DFT results

We ran PBEsol on Mg3ZnTe2Se2 (space group #65) and found that its average volume per atom is 23 A^3/atom.
We ran rev-vdW-DF2 on PbSnBr4 (space group #12) and found that its average volume per atom is 35 A^3/atom.
When PdNiGe2 (space group Pmn21) is calculated with r2SCAN, the average volume per atom is 15 A^3/atom.
We ran CHGNet 0.3.0 (machine-learned potential) on CaMnSn (space group #129) (remark: not the ground state) and found that its average volume per atom is 25 A^3/atom. Measurements on CaMnSn (P4/nmm) find a volume of 25.13 Å³/atom (diffraction).